DFT results

RbCaSbBr₆ (space group #149) by HSE -> lattice constant a 7.429 Å, lattice constant c 7.603 Å, density 3.321 g/cm³, mean distance to the nearest neighbour 2.899 Å
Hf₃SSe₃Te₂ (space group #8), under uniaxial strain of -1.5% in the [010] direction by r²SCAN+rVV10 -> lattice constant a 14.44 Å, lattice constant b 3.749 Å, lattice constant c 9.301 Å, density 7.337 g/cm³, mean distance to the nearest neighbour 2.659 Å, shortest distance from S to its first shell of neighbours 2.523 Å
InGeTe₃ (space group #148) by HSE06+D3 -> lattice constant a 7.121 Å, lattice constant c 21.92 Å, density 5.900 g/cm³, mean distance to the nearest neighbour 2.624 Å, shortest distance from Te to its first shell of neighbours 2.572 Å, longest distance from Te to its first shell of neighbours 2.572 Å; vs experiment: a = 7.086, c = 21.206 Å (single crystal, 293 K, single-crystal X-ray diffraction)
Sb₂AsS₂ (space group #12), (100) in-plane biaxial strain of +1.5% by HSE06+D3 -> lattice constant a 10.80 Å, lattice constant b 3.991 Å, lattice constant c 12.65 Å, density 5.174 g/cm³, mean distance to the nearest neighbour 2.448 Å, shortest distance from As to its first shell of neighbours 2.427 Å; vs experiment: unstrained Sb2AsS2 (pääkkönenite, C2/m): density = 5.21 g/cm³ (calculated from X-ray cell)